When the zinc niobium fluoride ZnNbF$_{6}$ [P312] (at 10 gigapascals) is calculated with DFT (PBEsol), the mean atomic volume is 11.2 Å³ per atom.
We ran DFT (PBEsol) on BeSO$_{4}$ [I$\bar{4}$] (at 1.5 gigapascals) and found that its mean atomic volume is 11.3 Å³ per atom. When BeSO4 (I-4) at ambient pressure is measured, the volume is 11.59 Å³/atom (diffraction).
When the lithium indium chloride Li$_{2}$InCl$_{3}$ [P$\bar{4}$m2] (at 4 gigapascals) is calculated with r2SCAN meta-GGA, the mean atomic volume is 20.4 Å³ per atom.
When the Ca-Mg-Cu compound CaMg$_{2}$Cu$_{3}$ [P4/mmm] is calculated with HSE06 hybrid DFT, the mean atomic volume is 18.3 Å³ per atom.
We ran PET-OMat-S (machine-learned potential) on the Hf-Mo-V compound HfMoV$_{4}$ [F$\bar{4}$3m] and found that its mean atomic volume is 15.2 Å³ per atom.
We ran HSE03 on the zirconium titanium zinc silicide ZrTiZn$_{2}$Si$_{4}$ [P4mm] and found that its mean atomic volume is 15.1 Å³ per atom.
We ran rigid-ion Morse (force field) on Mg$_{6}$GeO$_{8}$ [Fm$\bar{3}$m] (at 12 gigapascals) and found that its mean atomic volume is 9.5 Å³ per atom.
We ran HSE12 on Ge$_{4}$C [R3m] (ε$_{biax}$ = +2% in the (0001) plane) and found that its mean atomic volume is 18.8 Å³ per atom.
We ran r2SCAN meta-GGA on Cd$_{4}$Zn$_{3}$S$_{6}$Se [R3m] and found that its mean atomic volume is 23.2 Å³ per atom.
We ran HISS+SOC on Ga5P4Sb [R3m] and found that its mean atomic volume is 21.5 Å³ per atom.
We ran HSEsol+SOC on Pt9Cd2In [P-3m1] and found that its mean atomic volume is 15.6 Å³ per atom.
We ran PET-OMat-S (machine-learned potential) on SnSiO$_{4}$ [I$\bar{4}$] (-3.6% axial strain in the [100] direction) and found that its mean atomic volume is 18.0 Å³ per atom.
When RbBaSbCl$_{6}$ [P312] is calculated with r²SCAN+rVV10, the mean atomic volume is 35.6 Å³ per atom.
We ran r2SCAN meta-GGA on red ZnP$_{2}$ (-0.75% axial strain in the [001] direction) and found that its mean atomic volume is 19.6 Å³ per atom. In experiments on unstrained ZnP2 (P43212), the volume is 19.82 Å³/atom (diffraction).
When Ba2Ru [P63mc] is calculated with r2SCAN meta-GGA, the mean atomic volume is 36.8 Å³ per atom.
When the Zr-Ga compound Zr$_{3}$Ga$_{5}$ [Pmmm] is calculated with DFT (PBEsol), the mean atomic volume is 17.6 Å³ per atom.